## Ge1 La6 S2 Te3 [C2/m, no. 12], +2.4% [010] uniaxial strain
LDA results
density of states within about 0.4 eV of the Fermi energy: 0.439 states/eV per atom

## Co1 Pt3 [C2/m, no. 12], parallel spins
AM05 results
density of states within about 0.4 eV of the Fermi energy: 1.195 states/eV per atom
spin polarization ratio near the Fermi energy: -26.60 %
maximum local spin moment: 1.945 Bohr magnetons
experiment: Co1 Pt3 (Pm-3m): ordered moment 1.64 μB (for Co, polarized neutron diffraction)

## Al7 Ir4 Ni1 Rh2 [C2/m, no. 12]
SOGGA results
density of states within about 0.4 eV of the Fermi energy: 0.356 states/eV per atom

## Hf4Pd4BiSb3 [Fmm2]
rVV10 results
density of states within about 0.4 eV of the Fermi energy: 0.687 states/eV per atom

## ordered ZrTaSi0.25Ge0.75 [Pm, no. 6]
r²SCAN results
density of states within about 0.4 eV of the Fermi energy: 0.501 states/eV per atom
VRH shear modulus G: 95.77 GPa
Young's modulus (Voigt–Reuss–Hill average): 240.9 GPa
Voigt-Reuss-Hill Poisson ratio ν_VRH: 0.258
v_L (polycrystal): 5.396 km/s
polycrystalline shear wave velocity: 3.084 km/s

## Mo11 W1 [Immm, no. 71], strained +3.6% in shear between [001] and [010]
r²SCAN results
density of states within about 0.4 eV of the Fermi energy: 0.583 states/eV per atom
strain energy E_s: 7.264 meV per atom
σ_shear: 4.074 GPa

## Co5 Fe1 Ge3 [P63/mcm, no. 193]
r²SCAN results
density of states within about 0.4 eV of the Fermi energy: 0.811 states/eV per atom
spin polarization ratio near the Fermi energy: -43.97 %
maximum local spin moment: 2.770 Bohr magnetons

## Ti2Si2O7 [C2/m]
LDA results
density of states within about 0.4 eV of the Fermi energy: 0.619 states/eV per atom
spin polarization ratio near the Fermi energy: 21.03 %
maximum local spin moment: 0.314 Bohr magnetons

## WOs3P6Sb2 [Cm], on the lattice of WMo3P6Sb2
WC results
density of states within about 0.4 eV of the Fermi energy: 0.472 states/eV per atom

## ordered La2Ni3RhSi0.5Ge3.5 [I-42m, no. 121]
AM05 results
density of states within about 0.4 eV of the Fermi energy: 0.625 states/eV per atom

## Pt4 S6 Se4 Ta1 [P3m1, no. 156]
LDA results
density of states within about 0.4 eV of the Fermi energy: 0.240 states/eV per atom

## SnSi6C3Ge4 [Cm]
MS1 results
density of states within about 0.4 eV of the Fermi energy: 0.167 states/eV per atom

## Pt1 S4 Ti1 [I41md, no. 109]
r2SCAN-L results
density of states within about 0.4 eV of the Fermi energy: 0.515 states/eV per atom

## Y2 Zn17 [R-3m, no. 166], -1.2% biaxial strain parallel to (0001)
BEEF-vdW results
density of states within about 0.4 eV of the Fermi energy: 0.258 states/eV per atom
strain energy E_s: 3.016 meV per atom
mean biaxial stress (tension positive): -2.213 GPa

## C1 Ge5 [Fmmm, no. 69]
GGA-PBEsol results
density of states within about 0.4 eV of the Fermi energy: 0.181 states/eV per atom

## Mg2Ge [Pnma]
optB88-vdW results
density of states within about 0.4 eV of the Fermi energy: 0.205 states/eV per atom

## Fe1 Zn2 [Pnma, no. 62]
LDA results
density of states within about 0.4 eV of the Fermi energy: 0.573 states/eV per atom
spin polarization ratio near the Fermi energy: -38.83 %
maximum local spin moment: 2.185 Bohr magnetons

## Al9 Ni1 Ru2 Ti4 [P4mm, no. 99], +2% [001] uniaxial strain
LDA results
density of states within about 0.4 eV of the Fermi energy: 0.708 states/eV per atom

## HfTaNb2Ni4Si8 [I4mm], no spin
optB88-vdW results
density of states within about 0.4 eV of the Fermi energy: 0.581 states/eV per atom

## Ga3 Si1 V2 [Fdd2, no. 43]
LDA results
density of states within about 0.4 eV of the Fermi energy: 0.725 states/eV per atom

## Na2ScRuO6 [I4/mmm]
GGA-PBEsol results
density of states within about 0.4 eV of the Fermi energy: 0.372 states/eV per atom

## Al2 Hf1 Ti2 Zn2 [C2/m, no. 12], +1.5% biaxial strain parallel to (001)
r2SCAN+SOC results
remark: doubtful: the average over energy may be far from the value at the Fermi level itself, and can even change the other way
density of states within about 0.4 eV of the Fermi energy: 0.700 states/eV per atom

## Co1 Fe14 Ni1 [I4/mmm, no. 139], +1% biaxial strain parallel to (001)
r²SCAN results
density of states within about 0.4 eV of the Fermi energy: 0.533 states/eV per atom
spin polarization ratio near the Fermi energy: -41.76 %
maximum local spin moment: 2.724 Bohr magnetons

## ordered MoReS0.5Se3.5 [Cm, no. 8]
LDA results
density of states within about 0.4 eV of the Fermi energy: 0.200 states/eV per atom